DFT results

| crystal | space group | system | measured | theory | remark | result |
|---|---|---|---|---|---|---|
| tetragonal Ca₄Zn₂N₂BiSb | #123 | +3% shear deformation between [001] and [110] | - | r2SCAN | - | density of states within about 0.2 eV of the Fermi level 0.092 states/eV per atom; energy relative to the unstrained cell 3.464 meV/atom; shear stress 1.802 GPa |
| cinnabar (HgS) | #154 | +0.75% biaxial strain parallel to (11-20) | unstrained HgS (P3221): volume 23.55 Å³/atom (diffraction) | r2SCAN+D3(BJ) | - | volume 24.4 Å³/atom |
| rhombohedral Pb₄GeS₄Se | #160 | - | - | PBEsol | - | volume 24.8 Å³/atom |
| In4BAs3Sb2 | Cm | +2% biaxial strain in the (001) plane | - | HSE06 | - | computed band gap 0.17 eV |
| In2Al5P4As3 | R3m | - | - | r2SCAN | - | energy of formation -0.57 eV/atom |
| orthorhombic BaYb₂NiO₅ | #71 | - | - | PBEsol | 4f moments left out | net moment 0.12 μB/atom |
| Sc2PSe | Pmmn | -0.75% biaxial strain in the (001) plane | - | r2SCAN+SOC | - | density of states within about 0.2 eV of the Fermi level 0.322 states/eV per atom |
| In2Ga3P4Sb | R3m | -1.5% uniaxial strain along [11-20] | - | r2SCAN | - | energy relative to the unstrained cell 1.767 meV/atom; uniaxial stress, positive in tension -1.582 GPa |
| rhombohedral KNaLiCu₃P₂ | #160 | - | - | r2SCAN | - | volume 18.5 Å³/atom |
| tetragonal Fe₆Cu₃PdIr₂ | #123 | - | - | HSE06 | doubtful: it includes the strain energy of another functional's geometry | energy of formation 0.03 eV/atom |
| antifluorite Rb₂O | - | at 2 GPa | - | evGW@r2SCAN | - | computed band gap 3.75 eV |
| monoclinic AgCuSnTe₃ | #11 | - | - | PBEsol | - | volume 25.2 Å³/atom |
| trigonal LaLuO₃ | #156 | +1.5% [11-20] uniaxial strain | - | PET-OMAD-S (machine-learned potential) | doubtful: it relaxed to a cell whose proportions differ from the given one's by over 8% | volume 14.4 Å³/atom |
| monoclinic Ca₂UP₂O₁₀ | #12 | - | - | ωB97X | - | computed smallest direct gap 9.671 eV |
| monoclinic Mo₃VSe₄Te₄ | #6 | -4.5% [010] uniaxial strain | - | LDA | - | computed band gap 0.00 eV |
| triclinic Sn₆H₁₆O₄P₂ | #2 | -0.75% biaxial strain parallel to (100) | - | optB88-vdW | - | hole mass (harmonic mean over directions) 1.436 m_e |
| trigonal Al₃NiRu | #156 | - | - | RPA@r2SCAN | - | energy of formation -0.49 eV/atom |
| trigonal Sn₃P₂Se₆ | #147 | - | - | r2SCAN-L | - | volume 27.7 Å³/atom |
| monoclinic Co₄Cu₅Ni | #10 | - | - | PET-OMat-S (machine-learned potential) | - | energy of formation 0.15 eV/atom |
| LaH2Br | R-3m | +1.5% shear strain between [11-20] and [0001] | - | PET-OMat-S+D3(BJ) (machine-learned potential) | - | energy relative to the unstrained cell 0.144 meV/atom; shear stress 0.163 GPa |
| monoclinic Pd₃In₄ | #12 | - | - | r2SCAN | - | density of states within about 0.2 eV of the Fermi level 0.364 states/eV per atom |
| triclinic C₁₆H₄F₆P₂O₂ | #2 | - | - | r2SCAN+D3(BJ) | - | energy of formation -0.43 eV/atom |
| orthorhombic V₂MoS₈ | #35 | - | - | r2SCAN | - | density of states within about 0.4 eV of the Fermi level 0.325 states/eV per atom |
| monoclinic C₁₆H₁₂O₂ | #14 | - | - | HSE06+D3 | - | computed smallest direct gap 2.836 eV |
| hexagonal MgIn₂S₄ | #186 | +1% [1-100] uniaxial strain | unstrained MgIn2S4 (Fd-3m): volume 21.80 Å³/atom (diffraction) | rev-vdW-DF2 | - | volume 23.9 Å³/atom |
| triclinic FeMn₃Pt₃ | #1 | - | - | r2SCAN | - | net moment 0.00 μB/atom |
| tetragonal TaNTe | #129 | - | - | LDA | - | volume 17.8 Å³/atom |
| trigonal Mn₂Co₃Ge | #164 | - | - | PBEsol | - | computed band gap 0.00 eV |
| Ni7Au2 | P-31m | - | - | GAM | - | net moment 0.51 μB/atom |
| tetragonal Y₄Ir₃Au | #123 | - | - | PBEsol | - | energy of formation -0.81 eV/atom |
| trigonal Ga₃AlPAs₃ | #156 | +2% biaxial strain parallel to (10-10) | - | CHGNet 0.3.0 (machine-learned potential) | - | energy relative to the unstrained cell 3.448 meV/atom; mean in-plane stress, positive in tension 1.268 GPa |
| trigonal Hf₃Ti₃CN₂ | #157 | - | - | r2SCAN | - | density of states within about 0.2 eV of the Fermi level 0.905 states/eV per atom |